Simulation summary

We ran DFT (r2SCAN) on NiCu2Hg [P4/mmm] and found that its lowest optical phonon at the zone centre (negative if imaginary) is 100.5 cm⁻¹. We ran DFT (PBEsol) on alpha′-CoFe and found that its volume is 11.0 Å³/atom. In the lab, it shows a volume of 11.66 Å³/atom (diffraction). We ran r²SCAN+rVV10 on Mo3 Te8 W1 [Imm2, no. 44] (P = 4.5 GPa) and found that its lattice constant a is 3.480 Å, its lattice constant b is 27.00 Å, its lattice constant c is 6.029 Å, its density is 8.748 g/cm³, its mean distance to the nearest neighbour is 2.701 Å and its shortest distance from W to its first shell of neighbours is 2.702 Å. We ran DFT (PBEsol) on Cr1 Mo1 O6 [Imma, no. 74] (P = 4.5 GPa) and found that its volume is 12.8 Å³/atom. We ran DFT (PBE) on RhCu [Cmmm] (at 12 GPa) and found that its density of states within about 0.2 eV of the Fermi level is 1.255 states/eV per atom and its mean Fermi velocity is 3.499 10⁵ m/s. When Se5 Te3 W4 [Pm, no. 6] is calculated with PET-OMat-S+D3(BJ) (machine-learned potential) (remark: without LO-TO splitting), the highest zone-center phonon is 289 cm-1. We ran PET-MAD-S 1.6 (machine-learned potential) on BN (boron nitride) [P-6m2, no. 187] (remark: doubtful: it includes the strain energy of another functional's geometry) and found that its energy relative to the P63/mmc structure is 2582 meV/atom. When Ni4ZnO5 [Immm] (+2% biaxial strain in the (001) plane) is calculated with DFT (PBE), the magnetic moment is 0.78 μB/atom. When As1 Ga2 P1 [Cmm2, no. 35] (uniaxial strain ∥ [100]: -2%) is calculated with PET-MAD-S 1.6+D3(BJ) (machine-learned potential), the volume is 20.9 Å³/atom. When Y<sub>2</sub>GeO<sub>5</sub> (yttrium oxyorthogermanate) [C2/c, no. 15] (+1.6% biaxial (001) strain at constant perpendicular cell length) is calculated with DFT (PBE), the electron effective mass is 0.46 m_e. When YAlO<sub>3</sub> (yttrium orthoaluminate) [R3, no. 146] is calculated with SevenNet-l3i5 (machine-learned potential), the bulk modulus is 131 GPa. In experiments on YAlO3 (Pnma), the bulk modulus is 192 GPa. When S2 Se5 Te1 Ti3 W1 [P3m1, no. 156] (shear strain of +4.5% between the [1-100] and [0001] directions) is calculated with r²SCAN+rVV10 (remark: doubtful: it includes the strain energy of another functional's geometry), the energy relative to the unstrained cell is 0.734 meV/atom.